Simulation summary

ordered Ga$_{0.2}$Al$_{0.8}$P in I$\bar{4}$, #82, Se incorporated on the P sublattice (Se$_\text{P}$) (next to 4 Al), site fraction 1/15 / r²SCAN (remark: doubtful: it includes the strain energy of another functional's geometry) / substitutional energy: 0.79 eV
Bi2InSbS2Te4, neutral Bi-on-S antisite (next to 3 Bi, 2 In and 1 Sb) in a sheet, 20-atom cell / PBEsol0 (remark: doubtful) / vacuum work function: 5.24 eV
TiTaC$_2$ in P4/mmm, #123, (110) face, 4.4 Å thick / r²SCAN (remark: doubtful) / vacuum work function: 3.40 eV
MnPdGe in P$\bar{6}$2m, #189, (10$\bar{1}$0) face, 10.0 Å thick / LDA / avg. NN distance r$_{NN}$: 2.504 angstrom / extent of the slab's atomic coordinates along the surface normal: 8.268 angstrom / minimum distance between any two atoms: 2.399 angstrom
MgCd$_2$O$_3$ in P$\bar{3}$m1, #164, (10$\bar{1}$0) face, 11.2 Å thick / GGA-PBE / surface energy: 1.62 J/m2
SnGeSiN$_4$, (100) film, slab thickness of about 14 Å, surface indexed in the ordered cell / GGA-PBEsol / ionization potential (IP): 5.00 eV
ordered CdSe$_{0.6}$Te$_{0.4}$ in Imm2, #44, (100) face, 9.0 Å thick / GGA-PBE / ionization potential (IP): 5.54 eV
InAl$_2$SbAs$_2$ in Imm2, #44, (100) face, 10.5 Å thick / GGA-PBEsol / theoretical minimum direct band gap: 0.917 eV
w-InN, Si incorporated on the N sublattice (Si$_\text{N}$), site fraction 1/18 / MACE-MPA-0 (machine-learned potential) / substitutional energy: 2.02 eV
alpha-quartz SiO2 in P3121, neutral O vacancy, 27-atom cell, O-rich / GGA-PBEsol / formation enthalpy: 5.42 eV
FeSe, (10-10) film, about 10 Å thick / LDA / DOS within ~0.2 eV of E$_F$: 1.211 states/eV per atom / spin polarisation of the electronic states near the Fermi level: -41.32 % / maximum site-projected spin moment: 2.260 μ_B
PbBi2Te4, sheet / r²SCAN / theoretical VBM–CBM gap: 1.32 eV
TaWN$_2$ in P3m1, #156 / GGA-PBE / formation energy: -0.37 eV atom⁻¹
LuYO$_2$F$_2$ in R3m, #160, Cl incorporated on the F sublattice (Cl$_\text{F}$) (next to 3 F, 1 Lu, 3 O and 3 Y), site fraction 1/8 / HSE06@PBE / theoretical largest spacing between adjacent energy levels near the Fermi level: 7.109 eV / theoretical electronic gap between occupied and empty levels: 7.109 eV
alpha-CuInSe$_2$, (110) face, 8.2 Å thick / MS2 / ionization potential (IP): 5.09 eV [measured: CuInSe2 (I-42d): ionisation energy = 5.65 eV (single crystal, (011) face, photoelectron spectroscopy)]
Ge3Si3N8 in R3 / LDA / theoretical largest spacing between adjacent energy levels near the Fermi level: 3.009 eV / theoretical electronic gap between occupied and empty levels: 3.009 eV
L10 FeNi in P4/mmm / rev-vdW-DF2 / total magnetic moment per atom: 1.54 μB per atom [measured: Fe0.5Ni0.5 (alloy, Fm-3m): saturation moment per atom = 1.65 μB (magnetisation)]
V$_2$MnFe in P4/mmm, #123 / MACE-MPA-0 (machine-learned potential) / compression modulus: 211 GPa
LuGa3 in Pm-3m / r²SCAN / unit-cell parameter a: 4.171 angstrom [measured: a = 4.169 Å (diffraction)]
Ga$_6$AsSb$_5$ in Cm, #8 / LAK / theoretical VBM–CBM gap: 0.39 eV
NaLaO2 in I41/amd / RPBE / volume per atom: 17.2 A^3/atom
NiCo$_2$S$_4$ in I4$_1$/amd, #141, Mg incorporated on the Co sublattice (Mg$_\text{Co}$), site fraction 1/8 / r²SCAN / substitutional energy: -0.10 eV
zinc-blende InP in F$\bar{4}$3m, #216, (110) face, 8.3 Å thick / r²SCAN / conduction band minimum below the vacuum level: 3.85 eV [measured: electron affinity = 4.4 eV ((110) face, derived from the photoelectric threshold)]
ordered AlAs$_{0.5}$Sb$_{0.5}$ in P3m1, #156, neutral vacancy on the Al sublattice (V$_\text{Al}$) (next to 1 As and 3 Sb), simulation box of 36 atoms / GGA-PBE / mean radial displacement of the defect's first coordination shell (positive outward): -0.311 angstrom / greatest distance moved by any host atom: 0.365 angstrom
YSc$_2$N$_3$ in Cmcm, #63 / B3LYP / theoretical VBM–CBM gap: 1.45 eV
MoRu in P-6m2, neutral Ru vacancy, 36-atom cell, Ru-rich / GGA-PBE / formation enthalpy: 2.76 eV
TiTaSi$_4$ in Amm2, #38, (010) face, 3.5 Å thick / r²SCAN / DOS within ~0.2 eV of E$_F$: 0.733 states/eV per atom
Hf$_4$CP$_4$ in I4/mmm, #139, (100) face, 9.1 Å thick / GGA-PBEsol / conduction band minimum below the vacuum level: 4.34 eV
WMoO6 in Pc / WC / theoretical largest spacing between adjacent energy levels near the Fermi level: 1.499 eV / theoretical electronic gap between occupied and empty levels: 1.499 eV
B2 MnPd in Pm-3m, neutral Pd vacancy, 32-atom cell, Mn-rich / SCAN (remark: doubtful: it includes the strain energy of another functional's geometry) / formation enthalpy: 0.75 eV
ScGaAl$_2$O$_6$ in R3, #146, neutral vacancy on the O sublattice (V$_\text{O}$) (site 1 of 2), simulation box of 40 atoms / HSE (remark: doubtful) / theoretical largest spacing between adjacent energy levels near the Fermi level: 3.272 eV
ZrPtSi$_2$ in Pmn2$_1$, #31, neutral vacancy on the Si sublattice (V$_\text{Si}$) (next to 4 Pt, 3 Si and 3 Zr), simulation box of 32 atoms / GGA-PBE / DOS within ~0.4 eV of E$_F$: 0.358 states/eV per atom